At the SevenNet-0 (machine-learned potential) level, Cu2LiS2Se2Ta (No. 3) shows a shear modulus (Hill average) of 11.24 GPa, a Young's modulus (Hill average) of 28.59 GPa, a highest zone-centre vibration of the computed cell of 388.7 cm⁻¹, an energy of mixing from LiCu2TaSe4 and LiCu2TaS4 in the P-42m structure of -3.122 meV/atom, a Poisson's ratio (Hill average) of 0.271 and a longitudinal speed of sound in a polycrystal of 2.808 km/s. At the r²SCAN+rVV10 level, Re substituting for Mg in chalcopyrite MgSiAs2 (I-42d) (1 in 16) shows a net spin moment of the cell of 1 μB and a largest spin moment on one atom of 0.453 μB. At the HSE level, a magnesium-on-silicon substitution in CN4Si2 (No. 7) (1 out of 8) (remark: doubtful: it includes the strain energy of another functional's geometry) shows a substitution energy of 5.21 eV. At the HSE level, C2Ge2Si3Sn (No. 6) shows a computed band gap of 0.00 eV. At the r²SCAN+rVV10 level, a silver-on-palladium substitution in InPdTi2 (No. 123) (1 out of 8) shows a density of states within about 0.4 eV of the Fermi level of 1.098 states/eV per atom. According to rev-vdW-DF2, the (11-20) surface of Ca2MgO3 (P-3m1) (4.9 Å film) has an ionization energy of 3.93 eV. According to GGA-PBEsol, a cadmium-on-silver substitution in AgSn3Zr5 (No. 193) (1 out of 4) has a substitution energy of -0.05 eV. According to r²SCAN+rVV10, Na2TlFeO4 (P2/m) has a largest spin moment on one atom of 4.050 μB. At the r²SCAN level, a tellurium-on-selenium substitution in BiLa3Se2 (No. 164) (1 out of 8) shows a substitution energy of 0.85 eV. At the r²SCAN level, Cu4Ga3SnSr2 (No. 115) shows a density of states within about 0.4 eV of the Fermi level of 0.417 states/eV per atom. According to r²SCAN, the neutral oxygen vacancy (next to 1 Nb and 1 Sc) in Ba3Nb2O9Sc (No. 164) (30-atom simulation cell, with respect to the elemental phases) has a formation energy of 6.78 eV. At the r²SCAN level, La3In2Ge (P-3m1) shows a lattice constant a of 5.452 Å, a lattice constant c of 6.796 Å, a density of 6.824 g/cm³, a mean distance to the nearest neighbour of 3.264 Å and a shortest distance between two atoms of 3.258 Å. According to PBEsol+DMFT, a titanium-on-copper substitution in CuInTe2 (No. 122) (1 out of 8) has a largest lasting moment of a d shell in the paramagnet of 2.231 μB and a largest instantaneous moment of a d shell of 2.486 μB. In the lab, undoped LaN2OTa (monoclinic perovskite, C2/m) shows a band gap of 1.95 eV (powder, UV-vis diffuse reflectance). At the DD-PBE0 level, a lutetium-on-lanthanum substitution (8-fold site) in LaN2OTa (No. 26) (1 out of 8) shows a computed widest gap near the Fermi level of 1.915 eV and a computed gap between filled and empty levels of 1.915 eV. At the GGA-PBEsol level, the (010) surface of Sr4RhAg (C2/c) (14.4 Å film) shows a surface energy of 0.41 J/m2. At the SG4 level, the (110) surface of Ti3MoNi2 (P4/mmm) (8.7 Å film) shows a work function of 4.22 eV. According to GGA-PBEsol, MoPt2 (110) (No. 71) (9.0 Å thick) has a computed band gap of 0.00 eV. At the r²SCAN+SOC level, Y substituting for Ca in Ca2CuO3 (Immm) (10% Y) shows a density of states within about 0.4 eV of the Fermi level of 0.174 states/eV per atom. At the HSE level, Be2Hg9MgS6Te6 (No. 8) shows a formation energy of -0.36 eV/atom. At the PBEsol+DMFT level, clinopyroxene CaFeGe2O6 shows a largest lasting moment of a d shell in the paramagnet of 3.851 μB and a largest instantaneous moment of a d shell of 3.872 μB. At the r²SCAN+D3(BJ) level, Al substituting for Ga in Pt4Zn3Ga (C2/m) (1 in 4) shows a density of states within about 0.4 eV of the Fermi level of 0.203 states/eV per atom. According to BLYP, IrPtSn4 (101) (No. 123) (7.4 Å thick) has a work function of 3.70 eV. At the GGA-PBEsol level, Co6Fe8MnNi (No. 69) shows a density of states within about 0.4 eV of the Fermi level of 0.960 states/eV per atom, a spin polarisation near the Fermi level of -39.18 %, a largest spin moment on one atom of 2.726 μB and an energy of mixing from Fe4Co3Ni and Fe4Co3Mn in the Pmmm structure of 1.954 meV/atom. According to GGA-PBEsol, Co2FeSe4 (No. 12) has a shortest distance between two atoms of 2.318 Å. At the r²SCAN level, CoGeZr2 (No. 11) shows a computed band gap of 0.00 eV. According to HSE, GdSe2Tl (11-20) (No. 166) (8.3 Å thick) has a net magnetic moment of 1.75 μB/atom. According to LDA, a neutral Ni-on-Rh antisite in Mg3Rh2NiIn3 (P-62m) (27-atom cell) has a density of states within about 0.4 eV of the Fermi level of 0.484 states/eV per atom. According to GGA-PBEsol, KGeF3 (P21/m) (remark: doubtful) has a hole mass (harmonic mean over directions) of 1.603 m_e. According to r²SCAN, Cu2GaMn (110) (No. 225) (8.3 Å thick) has a work function of 4.56 eV. According to MVS, CsKS (No. 129) has a mean electron effective mass of 0.34 m_e. At the r²SCAN level, Al5TaTi4 (110) (No. 123) (5.9 Å thick) shows a work function of 4.13 eV. At the BEEF-vdW level, CMg2Ni4 (001) (No. 141) (11.2 Å thick) shows a density of states within about 0.2 eV of the Fermi level of 0.729 states/eV per atom.